r2SCAN+rVV10 run on ordered InSe0.75S0.25 (space group Cm) finished: directionally averaged hole effective mass (harmonic mean) = 0.217 m0
r²SCAN run on CsOs2O6 (space group I41/amd), C dopant on an O site (C_O), 1 in every 24 substituted finished: length of lattice vector a = 7.192 angstrom, cell length c = 10.19 angstrom, mean dopant-site bond length (CN = 2) = 1.797 angstrom, change in cell volume per atom = 0.818 %
r²SCAN run on GeSe2 (space group Pa-3) finished: density of states within about 0.4 eV of the Fermi energy = 0.189 states/eV per atom
GGA-PBE run on GeSb2Se2Te2(11-20) surface (space group R-3m), slab thickness = 8.5 Å finished: density of states within about 0.2 eV of the Fermi energy = 0.303 states/eV per atom
LDA run on CoC2N2S2 (space group C2/m), nanosheet, layer number N = 1 finished: net spin moment = 0.14 μB per atom
GGA-PBE run on WSiC2(11-20) surface (space group R3m), slab thickness = 9.3 Å finished: E_vac − EF = 4.61 eV
rev-vdW-DF2 run on PbGeS3 (space group P21/c), nanosheet, 2-layer stack finished: mean NN distance = 2.334 angstrom, z_max − z_min of the atomic positions = 14.26 angstrom, average layer-to-layer distance = 7.005 angstrom
rev-vdW-DF2 run on alpha-SnSe (space group Pnma), nanosheet, 2-layer stack finished: directionally averaged hole effective mass (harmonic mean) = 0.190 m0
PBE0@PBE run on Ta2O5(010) surface (space group Pmmn), slab thickness = 6.5 Å finished: CBM depth below vacuum = 2.74 eV [measured: Ta2O5 (phase not stated): electron affinity 3.3 eV]
LDA run on 2H-WSSe, nanosheet, 2-layer stack finished: calculated band gap = 0.98 eV [measured: WSSe (P3m1): optical gap 1.9 eV (film, 1 layer, 0 K, photoluminescence)]
LDA run on Ta5Si3 (space group Fmmm), neutral Ta vacancy (V_Ta) (4-fold site), 32-atom supercell, Si-rich conditions finished: energy of formation = 1.65 eV
AM05 run on Pb2ZrTiO6 (space group Pmm2), Ta dopant on a Zr site (Ta_Zr), 1 in every 4 substituted finished: calculated max. energy gap near EF = 2.421 eV, calculated E_LUMO − E_HOMO = 0.000 eV
MACE-MPA-0 (machine-learned potential) run on PdNiSi2(100) surface (space group Pmn21), slab thickness = 6.8 Å finished: specific surface energy = 1.53 J m-2
GGA-PBE run on Sn4SeS3Te4, nanosheet finished: density of states within about 0.4 eV of the Fermi energy = 0.251 states/eV per atom, ΔE_mix vs. isostructural 2D SnSeTe and 2D SnSTe = 1.800 meV per atom
r²SCAN run on Ti4NbN5(100) surface (space group I4/m), slab thickness = 6.8 Å (remark: doubtful: it includes the strain energy of another functional's geometry) finished: specific surface energy = 1.99 J m-2
AM05 run on ordered Ga0.5In0.5Sb (space group P3m1) (remark: doubtful) finished: density of states within about 0.2 eV of the Fermi energy = 0.020 states/eV per atom
GGA-PBEsol run on ZrNbCN(11-20) surface (space group P3m1), slab thickness = 9.4 Å finished: density of states within about 0.2 eV of the Fermi energy = 0.491 states/eV per atom
GGA-PBEsol run on rock-salt InP (space group Fm-3m), (001) surface, 10.9 Å film finished: E_vac − EF = 4.67 eV [measured: InP (zincblende, F-43m): work function 4.65 eV (5e+15 carriers per cm³, 300 K, n-type, photoemission)]
PBE+D3 run on Li2CO3 (space group P21/m) (remark: doubtful: it includes the strain energy of another functional's geometry) finished: heat of formation = -1.93 eV/atom [measured: Li2CO3 (C2/c): formation enthalpy -1200 kJ/mol (thermochemical compilation)]
PET-MAD-S 1.6 (machine-learned potential) run on chalcopyrite CuGaS2 (space group I-42d) finished: V/N = 18.6 A^3/atom [measured: volume 18.75 Å³/atom (diffraction)]
GGA-PBEsol run on Ga5AlSb6 (space group P2) finished: calculated E_LUMO − E_HOMO = 0.133 eV
GGA-PBE run on PbCdTe2 (space group R-3m), Sb substituting for Pb, 1 in 7 finished: length of lattice vector a = 4.487 angstrom, cell length c = 21.84 angstrom, mean dopant-site bond length (CN = 6) = 3.140 angstrom, change in cell volume per atom = -0.670 %
LDA run on ordered Rb0.5K0.5Cl (space group P4/mmm), Cu dopant on a K site (Cu_K), 1 in every 8 substituted finished: length of lattice vector a = 4.408 angstrom, cell length c = 6.214 angstrom, mean dopant-site bond length (CN = 6) = 2.882 angstrom, change in cell volume per atom = -1.082 %
GGA-PBE run on Si4C3Ge (space group Amm2) finished: density of states within about 0.4 eV of the Fermi energy = 0.109 states/eV per atom